Simulation summary

1. CoMnFeTaO6 (space group R3): r²SCAN magnetization M 0.0 μB per atom
2. HgV2O6 (space group C2/m): r²SCAN theoretical density 5.53 g/cm^3, energy relative to competing phases -15 meV per atom, E_coh per atom 5.04 eV atom⁻¹
3. Pt2SbTe2 (space group P63/mmc): r²SCAN theoretical density 10.70 g/cm^3, energy relative to competing phases 33 meV per atom, E_coh per atom 4.10 eV atom⁻¹, DOS at EF 0.34 per eV per atom
4. KNa2Sb (space group Fm-3m): GGA-PBE mean atomic volume 30 A^3/atom
5. Cd2Mn3O8 (space group C2/m): r²SCAN magnetization M 0.0 μB per atom
6. Fe3O4 (space group Imma): r2SCAN+U theoretical density 5.11 g/cm^3 [measured: Fe3O4 (magnetite, Fd-3m): density = 5.2 g/cm³ (synthetic)]
7. NiV(OH)6 (space group P1): r2SCAN+U+rVV10 mean atomic volume 7 A^3/atom
8. WI2Cl2 (space group C2/m): r2SCAN+U+rVV10 magnetization M 0.4 μB per atom
9. CsCdAs (space group P63/mmc), compare: structure: LDA against the same structure total energy in the local density approximation minus that of the lower structure in the attempt's report 51 meV per atom
10. Li2CdPb (space group R-3m): r²SCAN mean atomic volume 20 A^3/atom [measured: Li2CdPb (F-43m): volume = 19.97 Å³/atom (diffraction)]
11. LiBH4 (space group F-43m): r²SCAN theoretical density 0.73 g/cm^3, energy relative to competing phases 64 meV per atom, E_coh per atom 3.16 eV atom⁻¹ [measured: LiBH4 (Pnma): density = 0.666 g/cm³]
12. La2Hf2Ta2N5 (space group R-3m): r²SCAN mean atomic volume 14 A^3/atom
13. SnTe2S6 (space group Pa-3): r2SCAN+rVV10 formation energy from the elements 0.0 eV atom⁻¹
14. Gd2O2Te (space group P-3m1): r²SCAN maximum magnetic moment on an individual atom 6.86 Bohr magnetons, μ_0M_s 0.00 T, min(E_non-FM) − EFM -5 meV per magnetic atom
15. MnSO4 (space group I41/amd): GGA-PBE calculated energy band gap 3.2 eV
16. Tl2La2Ti3O10 (space group I4/mmm): r²SCAN formation energy from the elements -3.1 eV atom⁻¹
17. HfZr5Ir3 (space group Fmmm): r²SCAN theoretical density 11.02 g/cm^3, energy relative to competing phases 45 meV per atom, E_coh per atom 6.98 eV atom⁻¹, DOS at EF 0.92 per eV per atom
18. antiperovskite Lu3InN (space group Pm-3m): r²SCAN theoretical density 10.75 g/cm^3, energy relative to competing phases -67 meV per atom, E_coh per atom 5.18 eV atom⁻¹, DOS at EF 0.37 per eV per atom
19. ScVSi (space group P4/nmm): GGA-PBE formation energy from the elements -0.6 eV atom⁻¹
20. LiMnF3 (space group P21): r²SCAN formation energy from the elements -3.0 eV atom⁻¹
21. CaBrCl (space group Pnma): HSE06 calculated smallest valence-to-conduction band separation at the same k-point 5.58 eV
22. CsLiHfSe2S (space group Cmcm): r²SCAN magnetization M 0.0 μB per atom
23. Na2Mg(SO3)2·2H2O (space group P-1): HSE06+D3 calculated energy band gap 6.6 eV
24. ReF6 (space group C2/c): r2SCAN+rVV10 (remark: the magnetic order is undecided) maximum magnetic moment on an individual atom 0.43 Bohr magnetons, μ_0M_s 0.12 T, min(E_non-FM) − EFM 0.0 meV per magnetic atom
25. Sr4La3Sb4Cl6 (space group R-3m): r²SCAN magnetization M 0.0 μB per atom
26. TaOF3 (space group Cmcm): r2SCAN+rVV10 mean atomic volume 13 A^3/atom
27. MoB2O6 (space group Pmn21): HSE06 calculated smallest valence-to-conduction band separation at the same k-point 4.73 eV
28. Nb6Si2B (space group P-62m): r²SCAN magnetization M 0.0 μB per atom
29. Rb2Nb2O5S (space group P4mm): r2SCAN+rVV10 theoretical density 4.39 g/cm^3, energy relative to competing phases 69 meV per atom, E_coh per atom 5.72 eV atom⁻¹
30. Rb2FeCrBr6 (space group Cc): r2SCAN+U+rVV10 mean atomic volume 30 A^3/atom
31. Fe(OH)2Cl (space group P-421m): HSE06 calculated energy band gap 3.6 eV
32. Li2MnSiO4 (space group Pmn21): GGA-PBE mean atomic volume 11 A^3/atom [measured: volume = 10.52 Å³/atom (295 K, diffraction)]